Task: estimate the r2SCAN+U+rVV10 result for SrIn2TiF8 (P2/m).
Answer: mean Bader atomic volume of strontium 17.7 Å³, mean Bader atomic volume of indium 28.3 Å³, mean Bader atomic volume of titanium 6.5 Å³ and mean Bader atomic volume of fluorine 15.1 Å³

Task: estimate the r2SCAN+U+rVV10 shifted to the HSE06 gap result for trigonal Tl2CuVCl6 (P-3m1).
Answer: long-wavelength index of refraction 2.12, ion-clamped dielectric constant 4.51, refractive index at a wavelength of 589 nm 2.05, Δn(λ → ∞) 0.103, birefringence at 589 nm 0.641 and direct absorption edge (α = 1 μm⁻¹) 1.76 eV

Q: What does r²SCAN give for tetragonal FePd5Au2 (I4/mmm)?
A: The Fe atomic magnetic moment μ(Fe) is 3.60 Bohr magnetons and the Au atomic magnetic moment μ(Au) is 0.05 Bohr magnetons.

Q: What does r²SCAN give for tetragonal Mg2Ir5AlP2 (P4/mbm)?
A: The minimum Ir–P interatomic distance is 2.32 Å, the minimum Mg–P interatomic distance is 2.60 Å and the minimum Ir–Al interatomic distance is 2.65 Å.

Q: What does HSE give for Pd2As2O7 (C2/c)?
A: The calculated bandgap is 2.76 eV.

Task: estimate the r²SCAN result for trigonal AcMgTcO6 (P312).
Answer: average electron effective mass 1.30 m_0

Task: estimate the r²SCAN result for Ta4W5Mo4 (C2/m).
Answer: mean net atomic charge of Ta from Bader analysis 0.48 e, mean net atomic charge of W from Bader analysis -0.27 e and mean net atomic charge of Mo from Bader analysis -0.15 e

Task: estimate the r²SCAN result for NbPt2 (Immm).
Answer: V/N 15.8 Å3/atom
As measured, it has a volume of 15.60 Å³/atom (diffraction).

Q: What does r²SCAN give for monoclinic Ca3Ga2N4 (C2/c)?
A: The rigidity modulus is 71.2 GPa, the modulus of elasticity in tension is 178 GPa, the transverse contraction ratio is 0.25, the crystallographic density D_x is 4.27 g/cc, the bulk modulus (K) is 116 GPa and the elastic anisotropy (universal index) is 0.46.
In the lab, it shows a density of 4.211 g/cm³ (α, monoclinic, X-ray density).

Q: What does r²SCAN give for monoclinic Sc4PSeS2 (P2/m)?
A: The calculated bandgap is 0.00 eV.

Q: What does r²SCAN give for SrMgAgGa2 (Imm2)?
A: The rigidity modulus is 28.7 GPa, the modulus of elasticity in tension is 72.9 GPa, the transverse contraction ratio is 0.27, the crystallographic density D_x is 5.31 g/cc, the bulk modulus (K) is 53.4 GPa and the elastic anisotropy (universal index) is 0.24.

Q: What does r²SCAN give for rhombohedral La2Mg16Ru (R3m)?
A: The PDOS(E_F) of lanthanum 5d orbitals per eV per atom of La is 1.13, the PDOS(E_F) of lanthanum 4f orbitals per eV per atom of La is 0.097 and the PDOS(E_F) of ruthenium 4d orbitals per eV per atom of Ru is 0.71.